Calculated properties

At the PBEsol+DMFT level, orthorhombic Ni2Co3Mn3 (space group Immm, No. 71) shows a theoretical band gap of 0.00 eV.

At the DFT (LDA) level, tetragonal ordered Hf0.5Zr0.5IrCoTl (space group P-4m2, No. 115) (remark: doubtful: it includes the strain energy of another functional's geometry) shows a formation energy of -0.22 eV per atom.

According to DFT-PBEsol, monoclinic Au3Pd2La2 (space group C2/m, No. 12) (+0.75% (010) biaxial strain) has a volume of 21.0 Å³ per atom.

According to HSEsol, K3AlF6 (space group Fm-3m) (+1% biaxial strain in the (001) plane) has a theoretical band gap of 8.34 eV.

According to DFT-PBEsol, TaNbAu8Ag2 (space group P4/mmm) (+1.5% uniaxial strain along [001], other dimensions held) has a theoretical band gap of 0.00 eV.

At the DSH level, hexagonal barium nickelate (BaNiO3) (space group P63mc, No. 186) shows a theoretical band gap of 3.97 eV.

According to r2SCAN+D3(BJ), triclinic C12H14Cl4N4O2Pt (space group P-1, No. 2) (at 1.5 GPa) (remark: doubtful) has an electron effective mass of 3.19 electron masses.

According to DFT-PBEsol, Cs2YBiS4 (space group P2/m) has a bulk modulus of 44 GPa.

At the DFT-HSE06 level, rhombohedral Al4PtCoRh2 (space group R-3m, No. 166) (-1% (0001) biaxial strain) (remark: doubtful) shows an energy relative to the unstrained cell of 3.202 meV/atom and a mean in-plane stress, positive in tension of -3.975 GPa.

At the DFT (LDA) level, Mg4IrPtAl2 (space group P-6m2) (at 6 GPa) shows a density of states within about 0.2 eV of the Fermi level of 0.438 states/eV per atom.

At the DFT-PBEsol level, cubic AuFe4Tb (space group F-43m, No. 216) shows a magnetic moment of 2.53 μB per atom.

At the DFT-r2SCAN level, tetragonal Al8Ru5CoPt2 (space group I4/mmm, No. 139) (+2% (100) biaxial strain) shows a lattice constant c of 24.12 Å, a density of 8.929 g/cm³, a mean distance to the nearest neighbour of 2.543 Å, a shortest distance from Al to its first shell of neighbours of 2.506 Å, a longest distance from Al to its first shell of neighbours of 3.314 Å and a strain normal to the (100) plane of -1.337 %.

According to r2SCANh, rhombohedral CaAlBSnO6 (space group R3, No. 146) has a theoretical band gap of 4.55 eV.

At the DFT-r2SCAN level, orthorhombic Cu2SrO3 (space group Pmmn, No. 59) shows a volume of 13.3 Å³ per atom.

Experimentally, Si (Fd-3m) has a refractive index of 3.45 (infrared). According to mBJ, hexagonal diamond silicon has an onset of strong absorption (10 per μm) of 3.029 eV, a reflectance at 589 nm of 32.42 %, a refractive index at 589 nm of 3.645, an extinction coefficient at 589 nm of 0.000, a refractive index at 193 nm of 1.121 and an extinction coefficient at 193 nm of 2.818.

At the DFT-r2SCAN level, tetragonal InCs2H5 (space group P4/mmm, No. 123) (uniaxial strain ∥ [110]: +1%) shows a hole mass (harmonic mean over directions) of 0.815 m_e, an energy relative to the unstrained cell of 0.052 meV/atom and a uniaxial stress, positive in tension of 0.141 GPa.

At the LDA (VWN) level, tetragonal VLuNO (space group P4/mmm, No. 123) shows a largest spin moment on one atom of 2.013 μB.

At the mTASK level, n-butane (C4H10) shows an electron effective mass of 2.05 electron masses.

According to MEAM (force field), cubic Pt7Co (space group Fm-3m, No. 225) has a volume of 14.7 Å³ per atom.

At the PET-OMat-S (machine-learned potential) level, monoclinic Hg3Pt2Se2Te3 (space group C2/m, No. 12) shows a formation energy of -0.16 eV per atom.

When USn3 (Pm-3m) is measured, the volume is 24.38 Å³/atom (diffraction). According to rVV10, USn3 (space group Pm-3m) (remark: not the ground state; doubtful) has a volume of 25.9 Å³ per atom.

Experimentally, MnAlGe (P4/nmm) has an ordered moment of 1.7 μB (Cu2Sb type, for Mn, M(I) site). At the TASK level, Cu2Sb-type manganese aluminum germanide shows a density of states within about 0.2 eV of the Fermi level of 0.412 states/eV per atom, a spin polarisation near the Fermi level of -28.31 % and a largest spin moment on one atom of 3.152 μB.

At the r2SCAN+D3(BJ) level, C12H12S4 (space group P21/c) (at 4 GPa) shows a theoretical band gap of 1.16 eV.

According to BLYP, monoclinic Zn4Pd4ScYSr2 (space group C2/m, No. 12) has a density of states within about 0.4 eV of the Fermi level of 0.600 states/eV per atom.

At the DFT (LDA) level, CoRhAl (space group F-43m) (on the lattice of CoCuAl) shows a theoretical band gap of 0.00 eV.

At the PET-OMat-S (machine-learned potential) level, tetragonal RuMnGdGe2 (space group I-4m2, No. 119) shows a volume of 17.6 Å³ per atom.

According to SCAN, rhombohedral Ag3Rb3As2 (space group R-3m, No. 166) (cell parameters taken from K3Ag3As2) has a theoretical band gap of 1.38 eV.

According to CHGNet 0.3.0 (machine-learned potential), 9R perovskite barium metasilicate (-0.75% (0001) biaxial strain) has an energy relative to the unstrained cell of 1.308 meV/atom and a mean in-plane stress, positive in tension of -2.322 GPa.

According to DFT-r2SCAN, tetragonal Sn2Pb3Se5 (space group I4/mmm, No. 139) has a lattice constant a of 4.326 Å, a lattice constant c of 30.59 Å, a density of 7.272 g/cm³ and a mean distance to the nearest neighbour of 3.024 Å.

At the DFT-HSE06 level, rhombohedral CaGeC2O6 (space group R-3, No. 148) (cell parameters taken from CaSnC2O6) shows an onset of strong absorption (10 per μm) of 5.121 eV, a reflectance at 589 nm of 8.662 %, a refractive index at 589 nm of 1.834, an extinction coefficient at 589 nm of 0.000, a refractive index at 193 nm of 1.789 and an extinction coefficient at 193 nm of 0.595.

Experiment gives MgO (Fm-3m) at ambient pressure a band gap of 7.7 eV (approximate). At the DFT-HSE06 level, cubic magnesium oxide (MgO) (space group Pm-3m, No. 221) (at 4 GPa) shows a theoretical smallest direct gap of 5.627 eV and a hole mass (harmonic mean over directions) of 1.045 m_e.

At the DFT (LDA) level, Tl2SnH5F (space group I4mm) shows a volume of 14.3 Å³ per atom.